Simulation summary

In experiments on Mg2SiO4 (Fd-3m), the volume is 9.36 Å³/atom (diffraction). PBE+D3(BJ) gives magnesium orthosilicate (Mg2SiO4) in Fd-3m a volume of 10 Å³ per atom.

DFT-PBEsol predicts that Zn3GaAlO6 in R3m (under uniaxial strain of +1.5% in the [0001] direction) has a volume of 11 Å³ per atom.

DFT-PBE gives 4H-silver in P63/mmc a density of states within about 0.2 eV of the Fermi level of 0.273 states/eV per atom and a mean Fermi velocity of 13.56 10⁵ m/s.

r²SCAN+D3(BJ) gives Hf3ZrSe8 in C2/m (+1% biaxial strain in the (100) plane) (remark: doubtful) a mean electron mass of 0.53 electron masses.

PBE0 predicts that tetragonal lead titanate (-2.25% uniaxial deformation along [001], cell otherwise fixed) has a calculated band gap of 3.9 eV.

PBE+D3(BJ) gives ordered W0.75Mo0.25SeTe in Pmm2 (-3% uniaxial deformation along [001], cell otherwise fixed) a mean electron mass of 0.52 electron masses.

DFT-PBEsol gives a sheet of InGaSe2 (+3.2% uniaxial strain along a shortest lattice vector, other dimensions held) (remark: doubtful) an ionization potential of 5.8 eV.

DFT-PBEsol gives TaNbCN in R-3m (ordering with R-3m symmetry, 12% of pairs unlike) a density of 11.50 g/cm³, a mean distance to the nearest neighbour of 2.185 Å, a lattice constant a of 3.126 Å and a lattice constant c of 61.42 Å.

DFT-r2SCAN predicts that Si3CSn2 in P3m1 (+3% (0001) biaxial strain) has a strain normal to the (0001) plane of -1.074 %.

revPBE predicts that Ru2FeV in Fm-3m (fixed Ru2FeSn cell) has a density of states within about 0.2 eV of the Fermi level of 0.607 states/eV per atom, a mean Fermi velocity of 3.104 10⁵ m/s, a spin polarisation near the Fermi level of -19.04 % and a largest spin moment on one atom of 3.253 μB.

PET-OMat-S (machine-learned potential) predicts that MgCo3O4 in P2/m (under uniaxial strain of -3.6% in the [010] direction) (remark: doubtful) has an energy relative to the unstrained cell of 9.117 meV/atom and a uniaxial stress, positive in tension of -8.371 GPa.

DFT-PBEsol predicts that V2CoIrSi8 in R3m has a density of states within about 0.4 eV of the Fermi level of 0.475 states/eV per atom.